Computed values

At the PET-MAD-S 1.6 (machine-learned potential) level, AlNY3 (space group Cmcm) shows an energy of formation of -1.0 eV per atom.
According to DFT (r2SCAN), palladium substituting for platinum (PdPt) in BaPtTe (space group P63/mmc) (sublattice concentration 1/8) has a theoretical gap between filled and empty levels of 0.000 eV.
At the MACE-MPA-0 (machine-learned potential) level, ordered Sn0.25Si0.75O2 (space group P-4m2) shows an energy of formation of -2.5 eV per atom.
According to DFT (r2SCAN), Au3Co2Ti3(10-10) surface (space group P-62m) (t_film = 11.8 Å) has a density of states within about 0.2 eV of the Fermi level of 0.858 states/eV per atom.
According to hybrid DFT (HSE06), Cd substituting for Pb (14-fold site) in Li8Pb3 (space group C2/m) (1 in 9) has a substitution energy of 0.6 eV.
According to DFT (PBEsol), In2PdZr (space group P4/mmm) has a bulk modulus of 119 GPa.
At the PBEsol+D3(BJ) level, a neutral arsenic vacancy (VAs) (site 1 of 3) in Al5As3GaP3 (space group Pm) (supercell size: 24 atoms) (remark: doubtful) shows a net spin moment of the cell of 0.000 μB and a largest spin moment on one atom of 0.000 μB.
At the DFT (PBEsol) level, HfOZr2 (space group C2) shows a density of states within about 0.4 eV of the Fermi level of 0.648 states/eV per atom and an energy of mixing from Zr3O and Hf3O in the P6322 structure of 1.070 meV/atom.
According to DFT (r2SCAN), La6Li3MgSr2 (space group I4mm) has a volume of 36 Å³ per atom.
At the vdW-DF2 level, Hg substituting for Li in Li2O (space group Fm-3m) (1 in 32) (remark: doubtful) shows a theoretical widest gap near the Fermi level of 2.564 eV. Measurements on undoped Li2O (Fm-3m) find an optical gap of 6.6 eV (optical absorption).
At the DFT (LDA) level, In substituting for Sb in Sn4SbAs2 (space group I-42m) (1 in 5) shows a density of states within about 0.4 eV of the Fermi level of 0.316 states/eV per atom.
According to MS1, neutral interstitial magnesium (Mg(i)) in Cd2MgO4Sn (space group Amm2) (supercell size: 32 atoms) (remark: doubtful) has a net spin moment of the cell of 0.222 μB and a largest spin moment on one atom of 0.051 μB.